First-principles data

Calculations on RbAuCl4 (C2/c) with r²SCAN+rVV10 (remark: without LO-TO splitting) yield an ω_max(Γ) of 354 cm-1.
With r2SCAN, we obtain for Sc3IrO7 (C2221) (remark: without LO-TO splitting) an ω_max(Γ) of 849 cm-1.
With r2SCAN, we obtain for Sr6GaRu2O12 (C2/m) (remark: without LO-TO splitting) an ω_max(Γ) of 772 cm-1.
With PBEsol+U, we obtain for LiEuAsS3 (P21/c) (remark: without LO-TO splitting) an ω_max(Γ) of 391 cm-1.
With r²SCAN+rVV10, we obtain for sulvanite-type Cu3VTe4 (remark: without LO-TO splitting) an ω_max(Γ) of 294 cm-1.
With r²SCAN+rVV10, we obtain for Ag2AlTe3 (Cc) (remark: without LO-TO splitting) an ω_max(Γ) of 314 cm-1.
With r2SCAN, we obtain for Ti3Cu3O (Fd-3m) (remark: without LO-TO splitting) an ω_max(Γ) of 509 cm-1.
Calculations on Ag2MgZr2F14 (C2/m) with r2SCAN (remark: without LO-TO splitting) yield an ω_max(Γ) of 633 cm-1.
With r2SCAN, we obtain for Sr2Pd3Sn4Ge (P-4m2) (remark: has imaginary modes; without LO-TO splitting) an ω_max(Γ) of 191 cm-1.
Calculations on C8H8Cl2N4Zn (Ccce) with r²SCAN+rVV10 (remark: without LO-TO splitting) yield an ω_max(Γ) of 3206 cm-1.
Calculations on ZnAlF5·2H2O (Imma) with r2SCAN (remark: without LO-TO splitting) yield an ω_max(Γ) of 3614 cm-1.
Calculations on ZnTe (P42/mnm) with r²SCAN+rVV10 (remark: has imaginary modes; without LO-TO splitting) yield an ω_max(Γ) of 198 cm-1. Experimentally, ZnTe (zinc blende, F-43m) has a highest zone-centre phonon of 177 cm⁻¹ (single crystal, 300 K, off-resonance Raman).
With r²SCAN+rVV10, we obtain for Ba7Bi4O (C2/m) (remark: has imaginary modes; without LO-TO splitting) an ω_max(Γ) of 402 cm-1.
Calculations on HgZn3Te4 (Pmn21) with r²SCAN+rVV10 (remark: without LO-TO splitting) yield an ω_max(Γ) of 188 cm-1.
With r²SCAN+rVV10, we obtain for V2O5 (Pnma) (remark: without LO-TO splitting) an ω_max(Γ) of 1103 cm-1. When V2O5 (Pmmn) is measured, the highest zone-centre phonon is 992 cm⁻¹ (Raman spectroscopy).
With r2SCAN, we obtain for Ca4Al6O13 (I-43m) (remark: without LO-TO splitting) an ω_max(Γ) of 868 cm-1.
With r2SCAN, we obtain for Gd2S3 (Pnma) (remark: without LO-TO splitting) an ω_max(Γ) of 337 cm-1.
With r2SCAN, we obtain for SrBi2Ta2O9 (I4/mmm) (remark: has imaginary modes; without LO-TO splitting) an ω_max(Γ) of 779 cm-1.
With r2SCAN, we obtain for ordered GeTe0.2Se0.8 (C2/m) (remark: has imaginary modes; without LO-TO splitting) an ω_max(Γ) of 164 cm-1.
Calculations on SrCoTeO5 (C2/c) with r²SCAN+U (remark: without LO-TO splitting) yield an ω_max(Γ) of 784 cm-1.
Calculations on ordered Bi2Se2.5S0.5 (C2/m) with r²SCAN+rVV10 (remark: has imaginary modes; without LO-TO splitting) yield an ω_max(Γ) of 205 cm-1.
With r²SCAN+U, we obtain for MnIn2F6 (P-1) (remark: without LO-TO splitting) an ω_max(Γ) of 476 cm-1.
Calculations on RbK2IrH6 (Fm-3m) with r2SCAN (remark: has imaginary modes; without LO-TO splitting) yield an ω_max(Γ) of 2145 cm-1.
With r²SCAN+rVV10, we obtain for AgOCN (P21/m) (remark: without LO-TO splitting) an ω_max(Γ) of 2238 cm-1. As measured, it has a highest zone-centre phonon of 2152 cm⁻¹ (powder, FT-IR absorption).